Computed values

Calculations on the lanthanum silver oxide La₃AgO₅ (Pnma) with r2SCAN yield a total magnetic moment per atom of 0.00 μB per atom.

Calculations on Ni₂O₅Si (Pm) with r2SCAN+U yield a volume of 11.6 Å3/atom.

With r2SCAN, we obtain for Mn₂NNaS (P4mm) a shear modulus of 25 GPa and a Young's modulus of 64 GPa.

Calculations on GeMnO₆Si (Pmn2₁) with r2SCAN+U yield a total magnetic moment per atom of 0.00 μB per atom.

Calculations on the zinc gallium arsenide ZnGa₂As₂ (Pmn2₁) with r2SCAN+rVV10 yield a total magnetic moment per atom of 0.00 μB per atom.

Calculations on Cr₂GeO₅ (P1̄) with r2SCAN yield a total magnetic moment per atom of 0.00 μB per atom.

With HSE06, we obtain for FeLiO₄ (P4₂/n) a calculated bandgap energy of 3.21 eV.

When Zr0.5Ti0.5O2 (columbite-type (alpha-PbO2), disordered cations, Pbcn) is measured, the bulk modulus is 144 GPa (ceramic, 300 K, high-pressure x-ray diffraction). Calculations on ordered Zr₀.₅Ti₀.₅O₂ (C2/m) with r2SCAN yield a bulk elastic modulus of 176 GPa.

Calculations on the (31̄2̄1) surface of BaCr₆GeNi₆O₁₈ (R3̄) with r2SCAN yield a valence band maximum below the vacuum level of 4.80 eV.

With HSE06, we obtain for the cesium copper titanium telluride Cs₂Cu₂TiTe₄ (C222) a calculated E_g (direct) of 2.03 eV and a calculated E_g^SOC of 1.60 eV.

Calculations on LiCuO2 (I41/a) with r2SCAN+U yield a bulk elastic modulus of 97 GPa.

With r2SCAN, we obtain for ordered Na₀.₅Li₁.₅HgO₂ (C222) a volume of 15.7 Å3/atom.